Formula, Symmetry, System, experimental value, Theory, Incompressibility [GPa]
SrTi(BO3)2, R-3c, -, -, r²SCAN, 120
TlMn3AlO8, R-3m, -, -, r2SCAN+rVV10, 68
LuCoO3 perovskite, -, -, -, r²SCAN, 231
monoclinic EuSiN2, P21/c, -, -, r²SCAN, 112
orthorhombic TiPtAs, Pnma, -, -, r²SCAN, 168
tetragonal Ta3Ni4Ru2Ga3, I4/mmm, -, -, r²SCAN, 226
monoclinic Mn2NiCu2, C2/m, -, -, r²SCAN, 137
KTaV2O8, R-3, no spin, -, r²SCAN, 18
tetragonal NbNi2Si2, I4/mmm, -, -, r²SCAN, 208
Li4GdLuIn2, P4/mmm, -, -, r²SCAN, 45
cubic Mn3AlC, Pm-3m, no spin, -, r²SCAN, 258
tetragonal TlInGeTe4, I-4, -, -, r2SCAN+rVV10, 17
HoHfTa3C5, R3m, -, -, PBE, 260
trigonal CsBiTe2, P-3m1, -, -, r2SCAN+rVV10, 29
orthorhombic EuNiO3, Pnma, -, "bulk modulus = 195 GPa (distorted perovskite, refined as orthorhombic Pbnm, 8 K, synchrotron powder XRD)", PBE, 166
rhombohedral LaTiO3, R-3c, -, -, PBE, 173